Simulation summary

A S substitutional on O (next to 2 Ge and 1 Ti) in ordered Hf0.5Ti0.5GeO4 (Pmmm) (1 in 32) was studied in HSE06, where its lattice parameter a equals 2.996 Å, its b-axis length equals 6.411 Å, its unit cell dimension c equals 6.629 Å, its average distance from the dopant site to its 3 nearest neighbors equals 2.285 Å and its per-atom volume change ΔV/V0 equals 2.033 %. Within r2SCAN, Sr6MgAg (I4/mmm) is found to have a lattice parameter a of 5.818 Å, a unit cell dimension c of 21.01 Å, a volumetric mass density of 3.072 g/cc, an avg. NN distance rNN of 3.667 Å and a minimum interatomic distance of 3.517 Å. Within r2SCAN, an Ir substitutional on Co in CrCoPt2 (P4/mmm) (1 in 8) (remark: doubtful) is found to have a lattice parameter a of 3.855 Å, a unit cell dimension c of 3.761 Å, an average distance from the dopant site to its 12 nearest neighbors of 2.715 Å and a per-atom volume change ΔV/V0 of 0.595 %. A Br substitutional on O (6-fold site) in tetragonal perovskite SrHfO3 (1 in 18) was studied in r2SCAN, where its lattice parameter a equals 5.752 Å, its unit cell dimension c equals 8.666 Å, its average distance from the dopant site to its 2 nearest neighbors equals 2.559 Å and its per-atom volume change ΔV/V0 equals 4.820 %. A Se substitutional on Te (3-fold site) in Cr4VTe8 (P-3m1) (1 in 16) was studied in r2SCAN, where its lattice parameter a equals 7.864 Å, its unit cell dimension c equals 6.240 Å, its average distance from the dopant site to its 3 nearest neighbors equals 2.527 Å and its per-atom volume change ΔV/V0 equals -0.854 %. Within r2SCAN, V3S4 (C2/m) (remark: not the ground state) is found to have a lattice parameter a of 12.67 Å, a b-axis length of 3.265 Å, a unit cell dimension c of 5.838 Å, a volumetric mass density of 4.275 g/cc, an avg. NN distance rNN of 2.355 Å and a conventional unit cell angle β of 115.3 °. Experimentally, V3S4 (C2/m) has a = 12.638, b = 3.294, c = 5.878 Å (single crystal, single-crystal X-ray diffraction, on the paper's own axes). Cd substituting for Ga (site 1 of 3) in Ga5Al2Sb7 (P1) (1 in 10) was studied in r2SCAN, where its lattice parameter a equals 6.155 Å, its b-axis length equals 7.545 Å, its unit cell dimension c equals 9.791 Å, its average distance from the dopant site to its 4 nearest neighbors equals 2.773 Å and its per-atom volume change ΔV/V0 equals 1.085 %. Within r2SCAN, an As substitutional on S in ordered CdS0.25Te0.75 (Amm2) (1 in 4) is found to have a lattice parameter a of 4.517 Å, a b-axis length of 8.976 Å, a unit cell dimension c of 12.90 Å, an average distance from the dopant site to its 4 nearest neighbors of 2.620 Å and a per-atom volume change ΔV/V0 of 0.354 %. TiCu9In2 (C2/m) was studied in r2SCAN, where its lattice parameter a equals 8.429 Å, its b-axis length equals 4.866 Å and its unit cell dimension c equals 8.527 Å. Within r2SCAN, CrRu3 (Imm2) is found to have a lattice parameter a of 2.681 Å, a b-axis length of 8.423 Å, a unit cell dimension c of 4.618 Å, a volumetric mass density of 11.31 g/cc, an avg. NN distance rNN of 2.592 Å and a minimum interatomic distance of 2.590 Å. Within HSE06, ordered Hg0.5Zn0.5S0.75Se0.25 (Pm) is found to have a lattice parameter a of 7.025 Å, a b-axis length of 4.055 Å and a unit cell dimension c of 7.044 Å. Within PBEsol, a Ni substitutional on Ge in D019 Fe3Ge (1 in 6) is found to have a lattice parameter a of 5.048 Å, a unit cell dimension c of 4.104 Å, an average distance from the dopant site to its 12 nearest neighbors of 2.512 Å and a per-atom volume change ΔV/V0 of -1.265 %. An Ag substitutional on Ir in La2Ir2Ni (C2/m) (1 in 12) was studied in r2SCAN, where its lattice parameter a equals 7.123 Å, its b-axis length equals 8.690 Å, its unit cell dimension c equals 4.302 Å, its average distance from the dopant site to its 10 nearest neighbors equals 2.981 Å and its per-atom volume change ΔV/V0 equals 0.949 %. A Si substitutional on Ga in ordered CuIn0.5Ga0.5Te2 (I-42m) (1 in 4) was studied in r2SCAN, where its lattice parameter a equals 6.185 Å, its unit cell dimension c equals 12.07 Å, its average distance from the dopant site to its 4 nearest neighbors equals 2.597 Å and its per-atom volume change ΔV/V0 equals 0.236 %. Within r2SCAN, Ti substituting for Zr in ZrNbCu2Si4 (P4mm) (1 in 4) is found to have a lattice parameter a of 3.611 Å, a unit cell dimension c of 8.885 Å, an average distance from the dopant site to its 12 nearest neighbors of 2.804 Å and a per-atom volume change ΔV/V0 of -1.460 %. A Pb substitutional on Mg in rock-salt MgO (1 in 27) was studied in HSE06, where its lattice parameter a equals 4.258 Å, its average distance from the dopant site to its 6 nearest neighbors equals 2.336 Å and its per-atom volume change ΔV/V0 equals 4.085 %. A N substitutional on O in Na3POS3 (Cmc2_1) (1 in 4) was studied in HSE06, where its lattice parameter a equals 9.552 Å, its b-axis length equals 11.62 Å, its unit cell dimension c equals 5.991 Å, its mean separation between the doped site and its nearest neighbour (NN) equals 1.599 Å and its per-atom volume change ΔV/V0 equals 0.952 %. Within r2SCAN, Ni substituting for Al in ZrPt3Al2 (P63/mmc) (1 in 12) is found to have a lattice parameter a of 4.277 Å, a unit cell dimension c of 12.15 Å, an average distance from the dopant site to its 7 nearest neighbors of 2.654 Å and a per-atom volume change ΔV/V0 of -0.730 %. Within r2SCAN, Pb6Se5Te (Pmmm) is found to have a lattice parameter a of 4.404 Å, a b-axis length of 6.265 Å and a unit cell dimension c of 13.22 Å. HfIr6Si4 (P-6m2) was studied in r2SCAN, where its lattice parameter a equals 6.962 Å and its unit cell dimension c equals 3.764 Å. FePtNi2 (I-4m2) was studied in PBEsol, where its lattice parameter a equals 3.629 Å and its unit cell dimension c equals 7.240 Å. Within r2SCAN, SnGe4Si (P1) is found to have a lattice parameter a of 4.088 Å, a b-axis length of 7.095 Å and a unit cell dimension c of 10.80 Å. Li2MoOF5 (Cm) was studied in r2SCAN, where its lattice parameter a equals 4.893 Å, its b-axis length equals 8.581 Å and its unit cell dimension c equals 4.520 Å. Within PBEsol, a Lu substitutional on Ba in Ba2InTaO6 (Fm-3m) (1 in 8) is found to have a lattice parameter a of 8.288 Å and a per-atom volume change ΔV/V0 of 0.632 %. Within r2SCAN, NaNb3O8 (Ibam) is found to have a lattice parameter a of 7.344 Å, a b-axis length of 10.27 Å and a unit cell dimension c of 7.091 Å. When it is measured, a = 7.324, b = 10.31, c = 7.043 Å (diffraction, on the paper's own axes). Within r2SCAN, Fe substituting for Sn in cubic BaSnO3 (Pm-3m) (1 in 8) is found to have a lattice parameter a of 4.111 Å, an average distance from the dopant site to its 6 nearest neighbors of 2.000 Å and a per-atom volume change ΔV/V0 of -1.435 %. Within r2SCAN, Hf substituting for Mo (next to 9 Ge) in TaMo3Ge7Si (Pm) (1 in 6) is found to have a lattice parameter a of 6.395 Å, a b-axis length of 3.462 Å, a unit cell dimension c of 8.724 Å, an average distance from the dopant site to its 9 nearest neighbors of 2.755 Å and a per-atom volume change ΔV/V0 of 2.149 %. Cd7STe6 (R3m) was studied in r2SCAN, where its lattice parameter a equals 4.569 Å and its unit cell dimension c equals 78.39 Å. Within r2SCAN, Ti5Nb3CN7 (Cm) is found to have a lattice parameter a of 6.081 Å, a b-axis length of 8.648 Å and a unit cell dimension c of 6.116 Å. Within r2SCAN, a Mn substitutional on Hg in tiemannite (HgSe) (1 in 16) is found to have a lattice parameter a of 6.162 Å, an average distance from the dopant site to its 4 nearest neighbors of 2.543 Å and a per-atom volume change ΔV/V0 of -1.018 %. Within HSE06+D3, HfSn4Se10 (P-3m1) is found to have a lattice parameter a of 3.797 Å and a unit cell dimension c of 31.75 Å. Within r2SCAN, a Si substitutional on Ga in InGaTe3 (P2_1/c) (1 in 8) is found to have a lattice parameter a of 7.547 Å, a b-axis length of 8.170 Å, a unit cell dimension c of 13.42 Å, an average distance from the dopant site to its 4 nearest neighbors of 2.550 Å and a per-atom volume change ΔV/V0 of -0.577 %.